* L-SbOF: HSE06, of the electrons alone, at long wavelengths Δn 0.298, optical refractive index 1.820
* InAlS3 (space group P61): TASK calculated Eg^dir − Eg (TASK) 0.13 eV
* PrSiS3 (space group P21/c): r²SCAN+rVV10 (remark: 4f moments left out) magnetic moment per atom 0.0 Bohr magnetons per atom
* RaNiO(O2) (space group Cmc21): r²SCAN+U volumetric mass density 6.53 g cm⁻³, energy above the convex hull of competing phases 338 meV atom⁻¹
* La2MgSiO6 (space group R-3): DD-r²SCANH with spin-orbit coupling calculated bandgap energy 6.4 eV
* BiCuS2 (space group Pnma): HSE06+D3 atomic volume 21 A^3/atom; vs observed: volume = 21.85 Å³/atom (diffraction)
* Ti2TlC MAX phase(10-11) surface: DFT-r2SCAN surface energy per unit area 1.9 J/m²
* Ra3Ba3IrAu (space group R3): DFT-r2SCAN shear modulus G 5 GPa, tensile modulus 13 GPa
* SrCaYInTe4 (space group P2/m), temperature: 300: DFT-r2SCAN lattice contribution to the thermal conductivity at 300 K, maximized over direction (Boltzmann equation, r2SCAN functional) 2.04 W/m-K, isotopically pure average lattice thermal conductivity at 300 K (r2SCAN, BTE) 1.87 W/m-K, proportion of the scattering of heat-conducting phonons due to four-phonon processes at 300 K with the r²SCAN meta-GGA 18 %, mean free path above which phonons carry half of the heat at 300 K (Boltzmann transport, r²SCAN) 16.3 nm, lattice thermal conductivity along the a axis at 300 K from the Boltzmann transport equation with r2SCAN 1.87 W/m-K, b-axis κl at T = 300 K obtained by solving the BTE with the r²SCAN functional 2.04 W/m-K
* CoFe2S3 (space group Imm2): DFT-r2SCAN maximum local magnetic moment 3.15 Bohr magnetons, magnetization 0.00 T
* Zr2Mo2C3 (space group C2/m): DFT-r2SCAN formation enthalpy -0.6 eV atom⁻¹
* Ta5Nb4Ni28 (space group C2/m): DFT-r2SCAN tensile modulus 259 GPa
* ScTaCo2Bi2 (space group I-42d): DFT-PBEsol calculated direct gap Eg^dir 1.10 eV
* PdCu3 (space group I4/mmm): DFT-r2SCAN atomic volume 12 A^3/atom; vs observed: PdCu3 (P4/mmm): volume = 12.50 Å³/atom (diffraction)
* CuScTe2 (space group P3m1), temperature: 900, bands: hse06, carriers: electrons, doping: 19: perturbation theory (r²SCAN) electronic contribution to the dielectric constant as entered in AMSET 13.6
* MgTa2S4(100) surface (space group Pnnm): DFT-r2SCAN surface energy per unit area 0.8 J/m²